formula & space group & method & remark & formation energy [eV per atom] & lab value \\
\hline
niobium trisulphide-I & - & r2SCAN+D3(BJ) & doubtful: it includes the strain energy of another functional's geometry & -1.0 & - \\
SnNb$_{2}$Ti & F$\bar{4}$3m & WC & doubtful: it includes the strain energy of another functional's geometry & -0.2 & - \\
Pb5SnS6 & P2/m & LAK & doubtful: it includes the strain energy of another functional's geometry & -0.7 & - \\
CoSn4 & Ccce & DFT (LDA) & doubtful: it includes the strain energy of another functional's geometry & -0.1 & - \\
CaS$_{2}$C$_{2}$O$_{6}$F$_{6}$ & R$\bar{3}$ & DFT (LDA) & doubtful: it relaxed to a cell whose proportions differ from the given one's by over 8% & -2.0 & - \\
In2Al3As5 & Cm & PET-MAD-S 1.6 (machine-learned potential) & - & -0.5 & - \\
In$_{4}$Ag$_{4}$Se$_{5}$S$_{3}$ & P1 & WC & doubtful: it includes the strain energy of another functional's geometry & -0.4 & - \\
ZnCa$_{2}$N$_{2}$ & I4/mmm & TPSS & doubtful: it includes the strain energy of another functional's geometry & -0.7 & formation enthalpy -378.9 kJ/mol (powder, high-temperature oxide melt drop solution calorimetry) \\
GaRu$_{2}$Ni$_{2}$Y$_{4}$ & Cm & DFT-PBEsol & - & -0.4 & - \\
Ga$_{2}$AgSc$_{2}$ & C2/m & DFT-PBEsol & - & -0.5 & - \\
uranium copper phosphide UCu2P2 & P-3m1, trigonal & PET-OMat-S (machine-learned potential) & - & -0.6 & - \\
InAu$_{5}$Cu$_{3}$ & Imm2 & r2SCAN+rVV10+SOC & - & -0.1 & - \\